Calculations on Sc₂ZrN₃(10-10) [P-3m1] (film 5.5 angstroms in thickness) with r²SCAN+SOC yield a work function φ of 3.7 eV.
Calculations on a neutral Cl vacancy in Cs2AgFeCl6 [Fm-3m] (40-atom cell) with ωB97X (remark: not the ground state; doubtful) yield a calculated max. energy gap near EF of 5.368 eV. In experiments on undoped Cs2AgFeCl6 (cubic double perovskite, Fm-3m), the band gap is 1.6 eV (UV-Vis diffuse reflectance).
With PBEsol, we obtain for Ca₄Pt₃Ag [R-3m] a formation energy of -0.7 eV atom⁻¹.
Calculations on a Ni-for-Co substitution (Ni_Co) in UCoGa₅ [P4/mmm] (site fraction 1/4) with r2SCAN yield an electronic DOS in a window of about ±0.4 eV centered on the Fermi energy of 0.838 states/eV per atom.
With HSE12, we obtain for a neutral vacancy on the Ge sublattice (V_Ge) in a sheet of PdGeSe₄ (36 atoms per supercell) a calculated max. energy gap near EF of 0.662 eV and a calculated E_gap (HOMO-LUMO) of 0.662 eV.
With optB86b-vdW, we obtain for Y₃GaSe₄S₂ [P1] (remark: doubtful: it includes the strain energy of another functional's geometry) an Y₃GaS₆–Y₃GaSe₆ mixing energy (Cmc21 endmembers as reference) of 6.214 meV/atom.
With r²SCAN+rVV10, we obtain for a neutral vacancy on the Te sublattice (V_Te) in ZnCr₂Te₄ [Fd-3m] (pure-element reservoirs, 28-atom supercell) (remark: doubtful: it includes the strain energy of another functional's geometry) a formation enthalpy of 2.6 eV.
With HSE06+D3(BJ), we obtain for a neutral vacancy on the Hf sublattice (V_Hf) in HfBr₂I₂ [P2/c] (30 atoms per supercell) a calculated max. energy gap near EF of 1.724 eV and a calculated E_gap (HOMO-LUMO) of 1.724 eV.
Calculations on Ga₄AlPSb₄(11-20) [R3m] (film 6.4 angstroms in thickness) with HSE06 yield a calculated minimum vertical band gap of 0.845 eV.
With PBEsol, we obtain for Mn₂Ge(001) [I4/mmm] (film 12.3 angstroms in thickness) a mean nearest-neighbor separation of 2.459 Å, a vertical distance between the film's topmost and bottommost nuclei of 9.704 Å and a minimum distance between any two atoms of 2.437 Å.
With AM05, we obtain for Au₂ZnAgPd₄In₄ [Cm] an electronic DOS in a window of about ±0.4 eV centered on the Fermi energy of 0.310 states/eV per atom.
Calculations on a Bi-for-Si substitution (Bi_Si) in Ta₂Si (ditantalum silicide) [I4/mcm] (site fraction 1/8) with LDA yield an electronic DOS in a window of about ±0.4 eV centered on the Fermi energy of 0.634 states/eV per atom.
With vdW-DF-cx, we obtain for a (100) slab of LaZnAs₂ (thickness ≈ 8 Å, indices referred to the ordered cell) an electronic DOS in a window of about ±0.2 eV centered on the Fermi energy of 0.216 states/eV per atom.
Calculations on Zr substituting for Pt in PtTe [R-3m] (1 in 14) with HSE06 yield an electronic DOS in a window of about ±0.4 eV centered on the Fermi energy of 0.385 states/eV per atom.
With PBEsol, we obtain for Pd₂Al [Pnma] an electronic DOS in a window of about ±0.4 eV centered on the Fermi energy of 0.367 states/eV per atom.
With optB88-vdW, we obtain for Ba₃AuAg₃(100) [C2/m] (film 11.2 angstroms in thickness) an electronic DOS in a window of about ±0.2 eV centered on the Fermi energy of 0.607 states/eV per atom.
Calculations on Mg₂Zn₂SSeTe₂ [P-4] with r2SCAN yield a CBM effective mass of 0.18 m0.
Calculations on Ni₇GaAs₂(100) [I4/mmm] (film 7.2 angstroms in thickness) with PBEsol (remark: doubtful: the cells may differ in a second way, such as a distortion that only some of them made, so their differences needn't come from the stated change) yield an electronic DOS in a window of about ±0.2 eV centered on the Fermi energy of 0.923 states/eV per atom.
With BEEF-vdW, we obtain for Nb₃S₄ [P6₃/m] an electronic DOS in a window of about ±0.4 eV centered on the Fermi energy of 0.408 states/eV per atom.
Calculations on HfTa₅Mo₆(001) [Immm] (film 13.6 angstroms in thickness) with HSE06 yield a work function φ of 4.8 eV.
Calculations on a neutral H interstitial in Hf2RuRh [Fm-3m] (32-atom cell) with HSE12s yield an electronic DOS in a window of about ±0.4 eV centered on the Fermi energy of 0.585 states/eV per atom.
With PBEsol, we obtain for Li substituting for Pd (12-fold site) in Pd5InGe [P4/mmm] (1 in 20) a substitution energy E_sub of -0.5 eV.
Calculations on a Zn-for-In substitution (Zn_In) in Zr₆PdIn [Pm-3] (site fraction 1/4) with HSE06 yield an electronic DOS in a window of about ±0.4 eV centered on the Fermi energy of 0.808 states/eV per atom.
Calculations on Ga₄Al₂AsSb₅(100) [C2] (film 6.4 angstroms in thickness) with HSE06 yield a surface formation energy of 0.6 J m-2.
Calculations on RbGaSbH(11-20) [P3m1] (film 6.5 angstroms in thickness) with r²SCAN+D4 yield an ionization potential (IP) of 3.9 eV.
With r2SCAN, we obtain for LaRhNiSi₂ [I-4m2] a formation energy of -0.9 eV atom⁻¹.
Calculations on Pt₂GeSi₂(100) [P2₁/m] (film 11.9 angstroms in thickness) with r2SCAN yield a surface formation energy of 1.0 J m-2.
Calculations on a neutral vacancy on the S sublattice (V_S) (next to 1 Al, 2 Cr and 1 Zn) in ZnCrAlS₄ [Imma] (pure-element reservoirs, 28-atom supercell) with r2SCAN yield a formation enthalpy of 3.9 eV.
With HSE12s, we obtain for the (001) surface of MgLa2 [Cmcm] (8.6 Å film) (remark: doubtful: the cells may differ in a second way, such as a distortion that only some of them made, so their differences needn't come from the stated change) an electronic DOS in a window of about ±0.2 eV centered on the Fermi energy of 1.365 states/eV per atom.
With PBEsol, we obtain for a (001) slab of CsNaZnS₂ (approximately 8 Å thick, indexed in the ordered unit cell, with Se on the outermost S sites) a mean nearest-neighbor separation of 2.623 Å, a z_max − z_min of the atomic positions of 7.582 Å and a distance from a substituent to the closest unsubstituted atom of the slab of 2.289 Å.
Calculations on a Li-for-Au substitution (Li_Au) (12-fold site) in Au₄AgCu₂ [Pbam] (site fraction 1/16) with HSEsol yield an electronic DOS in a window of about ±0.4 eV centered on the Fermi energy of 0.239 states/eV per atom.
Calculations on a Se-for-P substitution (Se_P) in ZnSnPSb [I2₁2₁2₁] (site fraction 1/8) with optPBE-vdW yield a substitution energy E_sub of -0.2 eV.